NZr (#194), uniaxial strain ε = -2% along [1-100]
functional: DFT (r2SCAN)
wavenumber of the lowest-lying optical phonon at the Brillouin zone centre (negative if imaginary): 174.7 cm-1

Ge3SiO8 (P2/m), +0.8% biaxial strain in the (010) plane
functional: DFT (PBEsol)
longest O bond length in the first coordination shell: 1.947 Å
lattice strain Δd/d_0 of the (010) planes: -0.471 %

NiAs-type PtSn
functional: DFT (r2SCAN)
remark: without LO-TO splitting
highest-frequency Γ mode without LO–TO splitting: 187 cm-1

AlAs4Ga3 (#156), uniaxial strain ε = +3.6% along [0001]
functional: SevenNet-0+D3(BJ) (machine-learned potential)
atomic volume: 23.3 Å^3/atom

Hg2O4S (#13), (001) biaxial strain, ε = -1%
functional: PET-OMat-S+D3(BJ) (machine-learned potential)
atomic volume: 17.3 Å^3/atom
observed: unstrained Hg2O4S (P2/c): volume 16.59 Å³/atom (295 K, diffraction)

AgF5Li4 (#12)
functional: DFT (PBEsol)
formation energy from the elements: -2.51 eV per atom

AlB7N8 (#35), under uniaxial strain of -1.5% in the [100] direction, other dimensions fixed
functional: DFT-LDA
theoretical energy band gap: 3.88 eV

fluorite MgF2 (Fm-3m), -3% uniaxial strain along [110]
functional: DFT (PBEsol)
remark: doubtful
hole effective mass m_h* harmonically averaged over directions: 1.957 m₀